Simulation summary

Formula & Symmetry & System & Theory & Remark & Result & expt. \\
\hline
D022 Ni$_3$V & - & - & r²SCAN & - & lattice parameter a 3.490 Å; c 7.130 Å; mass per unit volume 8.682 g/cm3; average nearest-neighbor distance 2.468 Å & a = 3.54, c = 7.22 Å (diffraction) \\
Ag$_2$BiGaSe$_4$ & No. 82 & - & PBEsol & without LO-TO splitting & highest optical phonon frequency at Γ 223 1/cm & - \\
Al$_3$Zn & No. 65 & - & r²SCAN & - & intrinsic resistivity at 300 K 4.0 μΩ-cm & - \\
MgPb$_2$S$_5$Sn$_2$ & No. 44 & constrained to the MgPb$_2$Sn$_2$Se$_5$ lattice & r²SCAN & - & average nearest-neighbor distance 2.821 Å; average of the 6 shortest interatomic distances from the S site 3.012 Å & - \\
lead telluride & No. 194 & uniaxially strained by +0.8% along [11-20] & LDA & without LO-TO splitting & highest optical phonon frequency at Γ 111 1/cm & unstrained PbTe (rock salt, Fm-3m): highest zone-centre phonon 18 cm⁻¹ (5 K, optical spectroscopy) \\
beryllium oxide & No. 176 & 6 GPa & r²SCAN & without LO-TO splitting & highest optical phonon frequency at Γ 1096 1/cm & BeO (bromellite, P63mc) at ambient pressure: highest zone-centre phonon 1097 cm⁻¹ (Raman) \\
Hg$_3$S$_2$SnTe$_2$ & No. 156 & 6 GPa & PET-OMat-S (machine-learned potential) & - & wavenumber of the lowest-lying optical phonon at the Brillouin zone centre (negative if imaginary) -29.56 1/cm & - \\
TaWMoRu & F-43m & - & PBEsol & - & V/N 15.4 Å³/atom & - \\